{"formula": "rhombohedral Nb2Mn3Ge", "sg": "R-3m", "case": "tantalum atom occupying a niobium lattice site, 25% Ta doping", "xc": "HSE12s", "DOS near E_F (about ±0.4 eV) [states/eV per atom]": 0.544, "electron spin polarization in an energy window around E_F [%]": 1.87, "net spin magnetisation per cell [Bohr magnetons]": 24.41, "largest local magnetic moment (spin contribution) [Bohr magnetons]": 4.271}
{"formula": "NbTi2Te6", "sg": "C2/m", "xc": "optB88-vdW", "remark": "doubtful: it includes the strain energy of another functional's geometry", "heat of formation [eV/atom]": -0.68}
{"formula": "rock-salt scandium nitride", "sg": "Fm-3m", "case": "cadmium atom occupying a scandium lattice site, 1 out of 27", "xc": "r2SCAN meta-GGA", "substitutional energy [eV]": 6.61}
{"formula": "FeTa2O6", "sg": "C2/m", "experimental value": "FeTa2O6 (P42/mnm): ordered moment = 4.08 μB (for Fe)", "xc": "HSE06 hybrid DFT", "largest local magnetic moment (spin contribution) [Bohr magnetons]": 3.573}
{"formula": "orthorhombic Zn2Cl3Br", "sg": "Pmm2", "case": "sulfur atom occupying a chlorine lattice site (site 3 of 3), 1 out of 12", "xc": "r2SCAN+D4", "computed largest energy gap near the Fermi level [eV]": 2.411, "computed energy gap between occupied and unoccupied states [eV]": 1.194}
{"formula": "cubic Ni6In2N (111) surface", "sg": "Fm-3m", "case": "film thickness 17.3 Å", "xc": "DFT (PBEsol)", "surface energy [J/m^2]": 1.42}
{"formula": "Pt9Zn2In", "sg": "P4/mmm", "case": "neutral Pt vacancy (site 2 of 4), 24-atom cell, from the pure elements", "xc": "optPBE-vdW", "remark": "doubtful: it includes the strain energy of another functional's geometry", "defect formation energy [eV]": 0.86}
{"formula": "orthorhombic Hg2SeTe (110) surface", "sg": "Pmn21", "case": "film thickness 12.0 Å", "xc": "r2SCAN meta-GGA", "average nearest-neighbor distance [Å]": 2.594, "geometric slab thickness excluding atomic radii [Å]": 11.95, "minimum interatomic distance [Å]": 2.467}
{"formula": "monoclinic Ti2Ni3PdSi2Ge2", "sg": "C2", "xc": "DFT (PBEsol)", "DOS near E_F (about ±0.4 eV) [states/eV per atom]": 0.687, "energy of mixing ΔE_mix (reference states: TiNi2SiGe and TiPd2SiGe, both in space group I4mm) [meV per atom]": 12.60}
{"formula": "orthorhombic Ca2RhPt3Si4", "sg": "C222", "case": "zinc atom occupying a silicon lattice site (site 3 of 3), 1 out of 12", "xc": "DFT (PBEsol)", "DOS near E_F (about ±0.4 eV) [states/eV per atom]": 0.384}
{"formula": "monoclinic ScIn2Hf4N7", "sg": "C2/m", "case": "neutral indium vacancy defect, vs. pure elements, 28 atoms/cell", "xc": "r2SCAN meta-GGA", "defect formation energy [eV]": -2.29}
{"formula": "trigonal Na2O (sodium oxide)", "sg": "P-3m1", "experimental value": "Na2O (Fm-3m): volume = 14.25 Å³/atom (diffraction)", "xc": "r2SCAN meta-GGA", "volume per atom [Å^3/atom]": 18.4}
{"formula": "rhombohedral KErTe2", "sg": "R-3m", "xc": "LDA+U+SOC", "remark": "doubtful: the run may have ended in a false, metastable or unconverged electronic or spin state", "DOS near E_F (about ±0.2 eV) [states/eV per atom]": 0.651, "largest local magnetic moment (spin contribution) [Bohr magnetons]": 2.802, "magnitude of the largest atomic orbital magnetic moment [Bohr magnetons]": 5.344}
{"formula": "VSn3S8", "sg": "R-3m", "case": "Sb substituting for S (next to 3 Sn), 1 in 16", "xc": "DFT (PBEsol)", "DOS near E_F (about ±0.4 eV) [states/eV per atom]": 0.326, "net spin magnetisation per cell [Bohr magnetons]": 0.000, "largest local magnetic moment (spin contribution) [Bohr magnetons]": 0.000}
{"formula": "6R-tantalum disulfide", "sg": "R3m", "case": "lutetium atom occupying a tantalum lattice site (site 1 of 2), 1 out of 8", "xc": "r2SCAN+D3(BJ)", "substitutional energy [eV]": -1.57}
{"formula": "tetragonal LaOCl (lanthanum oxychloride)", "sg": "P4/nmm", "experimental value": "volume = 19.46 Å³/atom (diffraction)", "xc": "PBEsol+U", "volume per atom [Å^3/atom]": 18.9}
{"formula": "CrGe2F6", "sg": "P-1", "xc": "r2SCAN+rVV10", "a-axis length [Å]": 4.873, "lattice constant b [Å]": 4.930, "cell length c [Å]": 6.212}
{"formula": "tetragonal AgAl8 (001) surface", "sg": "I4/mmm", "case": "film thickness 8.0 Å", "xc": "r2SCAN+SOC", "surface energy [J/m^2]": 1.09}
{"formula": "rhombohedral BaZrP2 (11-20) surface", "sg": "R-3m", "case": "film thickness 3.9 Å", "xc": "vdW-DF-cx", "remark": "doubtful: it includes the strain energy of another functional's geometry", "surface energy [J/m^2]": 0.84}
{"formula": "AlGa4N3As2", "sg": "P1", "xc": "HSE06 hybrid DFT", "energy of mixing ΔE_mix (reference states: Al5N3As2 and Ga5N3As2, both in space group C2) [meV per atom]": -18.18}
{"formula": "Sc2Ni6Si", "case": "film, in (0001) orientation,, ≈11-Å-thick layer with the outermost Ni substituted by Pt, indices in the ordered crystal's lattice basis", "xc": "r2SCAN meta-GGA", "DOS near E_F (about ±0.2 eV) [states/eV per atom]": 0.428}
{"formula": "monoclinic Mg3Au2Zn4 (010) surface", "sg": "C2/m", "case": "film thickness 8.5 Å", "xc": "r2SCAN meta-GGA", "surface energy [J/m^2]": 1.04}
{"formula": "rhombohedral Sn4SbP2 (11-20) surface", "sg": "R-3m", "case": "film thickness 10.2 Å", "xc": "HSE06 hybrid DFT", "DOS near E_F (about ±0.2 eV) [states/eV per atom]": 0.260}
{"formula": "rhombohedral Hf3RhS6", "sg": "R-3", "xc": "HSE06 hybrid DFT", "computed E_gap [eV]": 0.00}
{"formula": "tetragonal HfZr2Cu (110) surface", "sg": "P4/mmm", "case": "film thickness 4.4 Å", "xc": "HSE06 hybrid DFT", "computed E_gap [eV]": 0.00}
{"formula": "tetragonal V3Au2", "sg": "I4/mmm", "case": "neutral gold vacancy defect, 25-atom supercell", "xc": "r2SCAN meta-GGA", "average nearest-neighbor outward relaxation at the defect site [Å]": -0.054, "maximum displacement of a host atom from its unrelaxed position [Å]": 0.111}
{"formula": "monoclinic In2Ga2TeSe2S", "sg": "Pm", "xc": "HSE06+D3(BJ)", "effective mass of electrons [m₀]": 0.20}
{"formula": "trigonal Ru2IrO6 (10-10) surface", "sg": "P-3m1", "case": "film thickness 11.9 Å", "xc": "HSE06 hybrid DFT", "ionization energy [eV]": 6.20}
{"formula": "Cd3AlGa2Bi3Te3", "sg": "Cm", "xc": "SevenNet-l3i5 (machine-learned potential)", "volume per atom [Å^3/atom]": 35.0}
{"formula": "orthorhombic Y9ZnGa2", "sg": "Cmmm", "xc": "r2SCAN meta-GGA", "average nearest-neighbor distance around Ga (CN = 8) [Å]": 3.083}
{"formula": "Sr4Ir2Cd3In", "sg": "Cm", "xc": "r2SCAN+SOC", "remark": "doubtful: it includes the strain energy of another functional's geometry", "heat of formation [eV/atom]": -0.34}
{"formula": "cubic HfB12 (hafnium dodecaboride)", "sg": "Fm-3m", "xc": "PET-OMAD-S (machine-learned potential)", "volume per atom [Å^3/atom]": 7.6}